r2SCAN meta-GGA predicts that Ga₄V₂Hf [I4/mmm] has a unit-cell parameter a of 6.405 Å, a unit-cell parameter c of 5.148 Å, a density of 8.795 g cm⁻³, a mean nearest-neighbour distance of 2.569 Å and a minimum distance between any two atoms of 2.523 Å. As measured, it has a = 6.45, c = 5.2 Å (experimental value quoted from Grin et al.).
r2SCAN meta-GGA predicts that Al₆Cu [R3̄] has a unit-cell parameter a of 7.370 Å, a unit-cell parameter c of 6.792 Å, a density of 3.515 g cm⁻³, a mean nearest-neighbour distance of 2.724 Å and an average distance d_avg from Cu to the 12 nearest atoms of 2.767 Å.
r2SCAN meta-GGA predicts that Cd₄BeTe₅ [Imm2] has a unit-cell parameter a of 4.483 Å, a unit-cell parameter b of 22.59 Å and a unit-cell parameter c of 6.396 Å.
HSE06 hybrid DFT predicts that a substitutional Rh impurity at the Bi site in rhombohedral FeBiO₃ (1-in-8 replacement) has a unit-cell parameter a of 5.517 Å, a unit-cell parameter c of 13.92 Å, a doped-site bond distance d_avg, averaged over the 6 nearest neighbours of 2.135 Å and a per-atom volume change ΔV/V_0 of -2.575 %.
r2SCAN meta-GGA predicts that Sn₄AgRh₂ [R3̄m] has a unit-cell parameter a of 4.273 Å, a unit-cell parameter c of 28.14 Å, a density of 8.829 g cm⁻³, a mean nearest-neighbour distance of 2.703 Å and a minimum distance between any two atoms of 2.666 Å.
r2SCAN meta-GGA predicts that CrRbSe₂ [R3m] has a unit-cell parameter a of 3.850 Å and a unit-cell parameter c of 23.26 Å.
r2SCAN+D3(BJ) predicts that MoTaS₃Se [Cm] has a unit-cell parameter a of 12.38 Å, a unit-cell parameter b of 3.289 Å, a unit-cell parameter c of 5.700 Å, a density of 6.535 g cm⁻³, a mean nearest-neighbour distance of 2.444 Å and a lattice angle β of the conventional cell of 98.36 deg.
r2SCAN meta-GGA gives ScPt5Zn4 [P4/mmm] a unit-cell parameter a of 2.911 Å, a unit-cell parameter c of 17.37 Å, a density of 14.46 g cm⁻³, a mean nearest-neighbour distance of 2.673 Å and a minimum distance between any two atoms of 2.642 Å.
r2SCAN meta-GGA gives Ni substituting for Si in Mn2CoSi [Pmmm] (1 in 8) (remark: doubtful) a unit-cell parameter a of 2.999 Å, a unit-cell parameter b of 3.918 Å, a unit-cell parameter c of 3.973 Å, a doped-site bond distance d_avg, averaged over the 8 nearest neighbours of 2.496 Å and a per-atom volume change ΔV/V_0 of 3.997 %.
r2SCAN meta-GGA gives TaHf₄C₅ [R3̄m] a unit-cell parameter a of 3.249 Å and a unit-cell parameter c of 39.86 Å.
DFT (PBEsol) gives a (10-11) film of MgZr2 (about 14 Å thick) a unit-cell parameter a of 3.189 Å, a unit-cell parameter b of 7.936 Å, a mean nearest-neighbour distance of 3.035 Å and an out-of-plane distance between the outermost atoms of 11.53 Å.
DFT (PBEsol) predicts that a substitutional Sn impurity at the Al site (next to 1 Al, 10 Fe and 3 Ga) in Al₄GaFe₇ [P3̄m1] (1-in-12 replacement) has a unit-cell parameter a of 4.059 Å, a unit-cell parameter c of 10.19 Å, a doped-site bond distance d_avg, averaged over the 14 nearest neighbours of 2.719 Å and a per-atom volume change ΔV/V_0 of 1.841 %.
r2SCAN meta-GGA predicts that Hf2AlSi2 [Immm] has a unit-cell parameter a of 3.842 Å, a unit-cell parameter b of 5.566 Å and a unit-cell parameter c of 7.756 Å.
r2SCAN+D3(BJ) predicts that BiSeI [P2₁/m] has a unit-cell parameter a of 6.810 Å, a unit-cell parameter b of 4.225 Å, a unit-cell parameter c of 7.527 Å and a lattice angle β of the conventional cell of 92.45 deg.
r2SCAN meta-GGA gives Pt substituting for Cu (next to 2 Cu and 4 Zn) in Ba2Cu4Zn5 [C2/m] (8.33% Pt) a unit-cell parameter a of 12.98 Å, a unit-cell parameter b of 5.518 Å, a unit-cell parameter c of 7.926 Å, a doped-site bond distance d_avg, averaged over the 6 nearest neighbours of 2.561 Å and a per-atom volume change ΔV/V_0 of 1.141 %.
r2SCAN meta-GGA predicts that AgCuGa [P-6m2] has a unit-cell parameter a of 4.288 Å and a unit-cell parameter c of 2.796 Å.